First-principles data

| Compound | Symmetry | System | Functional | Remark | Result | expt. |
|---|---|---|---|---|---|---|
| MgPd2 | Pnma | (001) surface, 12.2 Å film | DFT (PBEsol) | - | work function φ 4.14 eV | - |
| ZrPt₆Zn₅ | Cmmm, No. 65 | (010) slab, 12.0 Å thick film | HISS | - | work function φ 4.65 eV | - |
| TaMo₅ | P3̄m1, No. 164 | (101̄0) slab, 3.9 Å thick film | HSE06 hybrid DFT | doubtful: it includes the strain energy of another functional's geometry | surface energy σ 3.27 J m⁻² | - |
| CaY2Au3 | P4/mmm | - | DFT-LDA | - | electronic DOS in a window of about ±0.4 eV centered on the Fermi energy 0.630 states/eV per atom | - |
| BaZrO₃ | I4/mcm, No. 140 | - | DD-r2SCANH | - | calculated electronic band gap 5.46 eV | BaZrO3 (perovskite, Pm-3m): band gap = 5.0 eV (powder, optical spectroscopy) |
| In5GaP2Sb4 | Pmm2 | Mg substituting for In (site 4 of 5), 1 in 10 | rMS-RPBEl | doubtful: it includes the strain energy of another functional's geometry | ΔE_sub 0.09 eV | - |
| Pt3TeSe5 | - | sheet | vdW-DF3-opt2 | doubtful | E_vac − E_CBM 4.67 eV | - |
| zinc-blende ZnPo | - | (110) slab, 15.5 Å thick film | HSE06 hybrid DFT | - | valence band maximum below the vacuum level 5.12 eV | - |
| CaCrO₃ | - | (001)-oriented slab, thickness: approx. 8 Å | r2SCAN meta-GGA | not the ground state | work function φ 5.24 eV | - |
| Pd₆Ag₂Cu₃ | R3̄m, No. 166 | Pt substitutional on Pd (next to 6 Cu and 6 Pd), Pt doping level: 5.56% | r2SCAN+D3(BJ)-ATM | - | electronic DOS in a window of about ±0.4 eV centered on the Fermi energy 0.684 states/eV per atom | - |
| MgHfAl₂ | P4/mmm, No. 123 | - | r2SCAN+SOC | - | electronic DOS in a window of about ±0.4 eV centered on the Fermi energy 0.309 states/eV per atom | - |
| CuSbF6 | Fm-3m | neutral Cu-on-Sb antisite, 32-atom cell | HSE06 hybrid DFT | - | M_tot per cell 4 Bohr magnetons; maximum atom-resolved spin moment 0.867 Bohr magnetons | - |
| Ga₂Al₅P₄As₃ | P1, No. 1 | - | DFT (PBEsol) | - | a 3.927 Å; unit-cell parameter b 8.769 Å; unit cell dimension c 9.608 Å | - |
| BaNi₂Sn₂O₇ | I4/mmm, No. 139 | - | HSE06 hybrid DFT | not the ground state | calculated width of the largest electronic gap close to EF 2.419 eV; calculated HOMO-LUMO gap 2.419 eV; maximum atom-resolved spin moment 1.754 Bohr magnetons | - |
| TaVGe | Pnma | Zr substituting for V, 25% Zr | r2SCAN+SOC | - | electronic DOS in a window of about ±0.4 eV centered on the Fermi energy 0.372 states/eV per atom | - |
| In₂Si₂O₇ | C2/m, No. 12 | Au substitutional on In, on 1 of 6 sublattice sites | HSE06 hybrid DFT | doubtful: two programs disagree under PBEsol | ΔE_sub 6.08 eV | - |
| Ru₆Pt | P3̄m1, No. 164 | - | PET-OMAD-S (machine-learned potential) | - | Voigt–Reuss–Hill shear modulus 160.9 GPa; polycrystalline Young's modulus (Hill) 411.8 GPa; stiffness matrix element C11 552.5 GPa; stiffness matrix element C12 186.0 GPa; stiffness matrix element C13 187.9 GPa; stiffness matrix element C33 568.6 GPa | - |
| Pb3Se2Te | P2/m | neutral Pb vacancy (site 4 of 4), 24-atom cell | DFT-LDA | - | calculated width of the largest electronic gap close to EF 0.390 eV; calculated HOMO-LUMO gap 0.000 eV | - |
| Cd3Hg4ZnTe8 | Pm | neutral Te vacancy (site 6 of 8), 32-atom cell | r2SCAN meta-GGA | - | average outward displacement of the defect's nearest neighbors -0.147 Å; maximum change in position of a host atom 0.940 Å | - |
| LaY₂In₆ | P6/mmm, No. 191 | neutral Y self-interstitial, 27-atom supercell, referenced to the pure elements | r2SCAN meta-GGA | doubtful | formation energy 2.69 eV | - |
| Ca₂SiS₄ | Fddd, No. 70 | Na substitutional on Ca, on 1 of 8 sublattice sites | HSE06 hybrid DFT | - | ΔE_sub 3.67 eV | - |
| La₅Ru₂Ga | Fmmm, No. 69 | Ca substitutional on La (site 1 of 3), on 1 of 20 sublattice sites | DFT (PBEsol) | - | ΔE_sub 0.37 eV | - |
| Ag₈Hg₄Ge₄PS₁₅ | Cm, No. 8 | - | OFR2 | - | calculated HOMO-LUMO gap 0.000 eV | - |
| InGaAl₃O₈ | Cm, No. 8 | - | rMS-RPBEl | doubtful: it includes the strain energy of another functional's geometry | ΔHf -2.12 eV per atom | - |